First-principles data

| crystal | symmetry | case | method | remark | result | expt. |
|---|---|---|---|---|---|---|
| TiCoGe2Si2 | R3m | - | r2SCAN meta-GGA | - | average volume per atom 15 Å3/atom | - |
| Zr3TaC4 | #166 | - | PET-OMat-S (machine-learned potential) | - | C44 186.8 GPa; Poisson's ratio (Voigt–Reuss–Hill average) 0.208; isotropic aggregate V_P 7.504 km/s; polycrystalline transverse sound velocity 4.557 km/s; Θ_D (elastic) 645.4 K | - |
| BiSbSeTe2 | - | freestanding sheet | HSE06 hybrid DFT | doubtful | E_vac − E_CBM 4.4 eV | - |
| BaCaV2O6 | #123 | - | SevenNet-0 (machine-learned potential) | - | frequency of the lowest Γ-point optical mode (negative values denote imaginary frequencies) -53.26 cm⁻¹ | - |
| cubic CsPbBr3 | #221 | applied [001]–[110] shear of +3.6% | DFT (PBEsol) | - | average nearest-neighbour interatomic distance 3.172 angstrom; shortest Cs–X distance (X in the first shell) 4.103 angstrom; d_max from Cs to its first coordination shell 4.209 angstrom | - |
| Be2Zn2SeSTe2 | #156 | - | HSE06@PBE | - | theoretical direct band gap 1.881 eV | - |
| ThSbTe | #129 | - | DFT-LDA | - | DOS within ~0.2 eV of E_F 0.473 states/eV per atom | - |
| TaMo3C4 | #221 | in the TaTi3C4 lattice | DFT (PBEsol) | - | DOS within ~0.2 eV of E_F 0.539 states/eV per atom; G_H 199.9 GPa; modulus of elasticity (Hill average) 511.5 GPa; C11 805.8 GPa; C12 177.6 GPa; C44 146.5 GPa | - |
| K2NaNb3Se9 | #156 | - | RPBE | - | theoretical direct band gap 0.387 eV | - |
| Na4Mn7CoO16 | #10 | - | PBE+U | - | average volume per atom 12 Å3/atom | - |
| CoNi2Fe2 | #160 | - | vdW-DF | - | net magnetic moment μ 1.6 μB/atom | - |
| Cd2PbP2 | #115 | - | PET-MAD-S 1.6 (machine-learned potential) | - | K_0 61 GPa | - |
| AsF5 | #87 | under an applied pressure of 1.5 GPa | SevenNet-l3i5+D3(BJ) (machine-learned potential) | - | average volume per atom 13 Å3/atom | AsF5 (P63/mmc) at ambient pressure: volume = 15.42 Å³/atom (diffraction) |
| GeSnS2Se2 | - | freestanding sheet | DFT (PBE) | doubtful: the gap is so narrow that the bands may be inverted | direction-averaged hole mass m_h (harmonic mean) 0.416 m_e | - |
| Ba2Ag2PSb | #187 | in the Ba2Ag2PAs lattice | MS2 | - | theoretical band gap 0.0 eV | - |
| B2 RuSi | - | - | DFT (PBEsol) | - | G_H 120.7 GPa; modulus of elasticity (Hill average) 316.3 GPa; energy per atom referenced to the P213 structure -10.47 meV atom⁻¹ | - |
| Ni8GeSi7 | Pm | +3.6% uniaxial strain along [001] | DFT (PBE) | doubtful | E(ε) − E(0) 5.770 meV atom⁻¹ | - |
| InAlAsSb | #160 | under an applied pressure of 1 GPa | DFT (PBE) | - | relative volume change -1.939 % | - |
| LaLuAl2O6 | #44 | - | revTPSS | - | average volume per atom 10 Å3/atom | - |
| Ni2Ge | #194 | - | DFT (PBEsol) | - | DOS within ~0.2 eV of E_F 0.618 states/eV per atom | - |
| NbCo | #187 | - | DFT (PBEsol) | - | net magnetic moment μ 0.3 μB/atom | - |
| CsMnAlF6 | Imma | - | r2SCAN meta-GGA | - | maximum site-projected spin moment 4.630 Bohr magnetons | - |
| tetragonal BaC2 | I4/mmm | - | DFT (PBE) | without LO-TO splitting | top zone-centre optical mode 1845 cm⁻¹ | highest zone-centre phonon = 1831 cm⁻¹ (powder, Raman) |
| YGaAlN3 | #156 | - | DFT (PBEsol) | without LO-TO splitting | top zone-centre optical mode 751 cm⁻¹ | - |